Simulation summary

When zinc rhodium silicide (ZnRhSi₂) in #59 is calculated with PET-OMat-S (machine-learned potential), the volume is 14.8 Å³/atom.
When intermetallic Ti₄CoCu in #123 is calculated with DFT-PBEsol, the volume is 14.3 Å³/atom.
We ran N12 on ordered In₀.₆Al₀.₄Sb₀.₄As₀.₆ in #44 (biaxial ε∥ = +3%, (010) plane) and found that its volume is 29.3 Å³/atom.
When lead hafnium sulfide (PbHfS₃) in #148 is calculated with DFT-r2SCAN, the volume is 25.2 Å³/atom. In the lab, PbHfS3 (Pnma) shows a volume of 23.40 Å³/atom (diffraction).
When Ti2W7 in P-3m1 is calculated with PET-OMat-S (machine-learned potential), the volume is 16.1 Å³/atom.
We ran DFT-r2SCAN on YGe2 in C2/m and found that its volume is 21.9 Å³/atom.
When NbVS2Se2 in P-3m1 (no spin) is calculated with r2SCAN+rVV10, the volume is 19.7 Å³/atom.
When Y4Si5Ge in C2/m (+0.5% uniaxial strain along [001]) is calculated with DFT-r2SCAN, the volume is 20.3 Å³/atom.
We ran DFT-r2SCAN on BaRhTeO₆ in #149 and found that its volume is 15.3 Å³/atom.
When CsMg₄SbAs₂ in #123 (biaxial ε∥ = +2%, (100) plane) is calculated with DFT (LDA), the volume is 28.0 Å³/atom.
We ran DFT-PBEsol on ordered EuZnGe₀.₅Sn₀.₅ in #187 and found that its volume is 22.7 Å³/atom.
When wurtzite boron phosphide in #186 is calculated with DFT-PBEsol, the volume is 11.5 Å³/atom. Experiment gives BP (F-43m) a volume of 11.77 Å³/atom (diffraction).
We ran DFT-PBEsol on lead titanium tin oxide (PbTi₂SnO₆) in #225 and found that its volume is 12.0 Å³/atom.
We ran DFT-r2SCAN on Cs₂CrClBr₅ in #107 (biaxial ε∥ = +2.4%, (001) plane) and found that its volume is 33.8 Å³/atom.
We ran DFT-PBEsol on PbMgSSe in #160 (R3m atomic arrangement with 25% mixed pairs) and found that its volume is 22.9 Å³/atom.
We ran r2SCAN+rVV10 on molybdenum tin oxide (MoSnO₂) in #156 and found that its volume is 13.3 Å³/atom.
When zinc bismuth iodide (Zn₂BiI) in #123 is calculated with TM, the volume is 24.7 Å³/atom.
We ran SevenNet-l3i5 (machine-learned potential) on cesium aluminum sulfide (CsAlS₂) in #15 and found that its volume is 32.7 Å³/atom.
We ran DFT-r2SCAN on intermetallic W₆CoPtNi₄ in #38 (biaxial ε∥ = -4.5%, (100) plane) and found that its volume is 12.7 Å³/atom.
When NiWO₄ (nickel tungstate) in #13 (pressurized to 2 GPa) is calculated with DFT-r2SCAN, the volume is 10.5 Å³/atom. Experimentally, NiWO4 (P2/c) at ambient pressure has a volume of 10.65 Å³/atom (diffraction).
When barium molybdenum fluoride (BaMoF₆) in #148 is calculated with PET-OMat-S (machine-learned potential), the volume is 24.3 Å³/atom.
When barium zinc antimonide (BaZnSb₂) in #129 (biaxial ε∥ = +2.4%, (001) plane) is calculated with DFT-PBEsol, the volume is 29.6 Å³/atom.
When CaIn4As2 in C2/m is calculated with PET-OMat-S (machine-learned potential), the volume is 26.3 Å³/atom.
When mercury zinc telluride (HgZn₆Te₇) in #160 is calculated with Stillinger-Weber (force field), the volume is 29.1 Å³/atom.
We ran DFT-PBEsol on intermetallic Au₂Cu₃ in #166 and found that its volume is 14.0 Å³/atom.
We ran HSE06+D3 on C₅H₅Cl₃Ti in #11 (pressurized to 1.5 GPa) and found that its volume is 13.1 Å³/atom. Measurements on C5H5Cl3Ti (P21/m) at ambient pressure find a volume of 14.71 Å³/atom (296 K, diffraction).
When wurtzite aluminum phosphide in #186 is calculated with GFN1-xTB (tight binding), the volume is 21.5 Å³/atom.
When Ga₄AlBAs₆ in #156 (biaxial ε∥ = +1%, (112̄0) plane) is calculated with SevenNet-0 (machine-learned potential), the volume is 22.1 Å³/atom.
When La₄SbAs₂Te in #10 is calculated with HSE12, the volume is 31.7 Å³/atom.
We ran SevenNet-l3i5+D3(BJ) (machine-learned potential) on C4H12Si in Pnma (at 8 GPa) and found that its volume is 6.3 Å³/atom.
When inverse perovskite Ti₃InN (uniaxially strained by -2.4% along [001]) is calculated with DFT-HSE06, the volume is 14.5 Å³/atom.
We ran MACE-MPA-0 (machine-learned potential) on CrTe₂ (chromium ditelluride) in #58 (biaxial ε∥ = +1%, (001) plane) (remark: not the ground state) and found that its volume is 26.0 Å³/atom.